GGA-PBEsol gives NaNO2 (Imm2) (at 2.5 GPa) a calculated energy band gap of 2.30 eV. In experiments on NaNO2 (Imm2) at ambient pressure, the optical gap is 3.14 eV (293.15 K, optical absorption edge).
HISS+SOC gives BiAsSeTe2 (R-3m) a calculated energy band gap of 0.17 eV.
HISS gives InGa2 (C2/m) a calculated energy band gap of 0.00 eV.
LDA gives HfPS (P4/nmm) a calculated energy band gap of 0.00 eV.
GGA-PBEsol gives In6P5Sb (P3m1) a calculated energy band gap of 0.00 eV. Measurements on In6P5Sb (alloy, F-43m) find a band gap of 1.03 eV (film, 10 K, fit to optical absorption spectrum).
HSE gives PtRh2 (P-3m1) a calculated energy band gap of 0.00 eV.
GGA-PBEsol predicts that Pb2SSe (R-3m) has a calculated energy band gap of 0.17 eV. When PbS0.5Se0.5 (alloy, Fm-3m) is measured, the band gap is 0.33 eV (300 K).
HSE gives BaPtGaSn2 (I4mm) a calculated energy band gap of 0.00 eV.